Simulation summary

compound & symmetry & case & theory & remark & calculated bandgap energy [eV] & experimental value \\
\hline
rhombohedral MgZnGe$_2$O$_6$ & No. 146 & (0001) plane strained biaxially by +2% & GW (G0W0 from PBE) & - & 4.62 & - \\
orthorhombic ZnSiO$_3$ (zinc metasilicate) & No. 72 & - & PBE0@PBE & - & 6.09 & - \\
KTaO3 & Pm-3m & +3% uniaxial strain along [110], other dimensions held & HSE06@PBE & - & 3.81 & KTaO3 (Pm-3m): band gap = 3.5 eV (n-type) \\
trigonal MoSSe & No. 156 & - & PBE0@PBE & - & 1.77 & MoSSe (P3m1): optical gap = 1.68 eV (film, 1 layer, photoluminescence) \\
trigonal TiOsAs & No. 157 & lattice fixed to that of TiOsP & DFT-LDA & - & 0.00 & - \\
trigonal MgZn$_2$O$_3$ & No. 156 & (0001) plane strained biaxially by -0.75% & HSE06@PBE & - & 3.00 & MgZn2O3 (alloy, P63mc): band gap = 3.99 eV (film, optical transmission) \\
Mg4MnO5 & R-3m & +1.6% uniaxial strain along [0001], other dimensions held & DFT (PBE) & - & 0.95 & - \\
trigonal ordered ZnS$_{0.5}$Se$_{0.5}$ & No. 156 & - & PBE0@PBE & - & 3.14 & - \\
trigonal Zr$_2$Mo$_3$C$_3$Sn$_2$ & No. 156 & lattice fixed to that of Ge$_2$Mo$_3$C$_3$Sn$_2$ & rev-vdW-DF2 & - & 0.00 & - \\
tetragonal ordered Ta$_{0.5}$Nb$_{0.5}$Ga$_3$ & No. 123 & under biaxial strain of +3% in the (001) plane, other dimensions fixed & DFT-LDA & - & 0.00 & - \\
MgZrH6 & R-3m & - & DFT (PBE) & - & 0.00 & - \\
SbNbP2Cl2 & P-6m2 & at 1 GPa & PBE+D3(BJ) & - & 0.00 & - \\
rhombohedral MgPbSe$_2$ & No. 160 & - & DFT (PBE) & - & 1.24 & - \\
ε-gallium telluride & - & - & PBEsol+D3(BJ)+SOC & doubtful: the gap is so narrow that the bands may be crossed or inverted & 0.03 & GaTe (layered, C2/m): band gap = 1.8 eV (0 K) \\
orthorhombic MnSnBi & No. 69 & (010) plane strained biaxially by -0.75% & DFT-LDA & - & 0.00 & - \\
orthorhombic BaSrZr$_2$O$_6$ & No. 38 & (001) plane strained biaxially by +1.2% & HSE06@PBE & - & 5.03 & - \\
Al2O3 & R3m & - & GW (G0W0 from PBE) & - & 6.70 & Al2O3 (α (corundum), R-3c): band gap = 9.0 eV (approximate value) \\
cubic Ti$_2$B & No. 227 & lattice fixed to that of Ti$_2$C & WC & - & 0.00 & - \\
trigonal MnFePtPd$_9$ & No. 156 & - & DFT (PBE) & - & 0.00 & - \\
monoclinic YIn$_2$Cu$_3$O$_6$ & No. 12 & ε_[001] = +2.4%, uniaxial & DFT (PBEsol) & - & 1.01 & - \\
CuBr & P63/mmc & - & hybrid DFT (HSE06) & - & 2.12 & CuBr (cubic, F-43m): band gap = 2.94 eV (293 K) \\
tetragonal AgAuMn$_2$As$_2$ & No. 115 & lattice fixed to that of AgCuMn$_2$As$_2$ & DFT (PBE) & - & 0.00 & - \\
cubic cesium lead chloride & No. 221 & - & DFT (PBE) & - & 2.14 & - \\
stannite Cu$_2$HgSiTe$_4$ & - & - & DFT (PBEsol) & doubtful: the gap is so narrow that the bands may be crossed or inverted & 0.05 & - \\